[PBE] Ga4TiLa (P6/mmm) (remark: doubtful: it includes the strain energy of another functional's geometry): formation energy = -0.4 eV per atom
[GLLB-SC] Ga2InP3 (Imm2), pressure: 4 GPa: computed smallest direct gap = 2.672 eV
[optB88-vdW] ordered Zr0.25Hf0.75O2 (P-4m2) (remark: doubtful): hole mass (harmonic mean over directions) = 2.148 m_e
[PBE] hcp columbium: volume = 19 Å³ per atom [lab value: Nb (Im-3m): volume = 18.56 Å³/atom (diffraction)]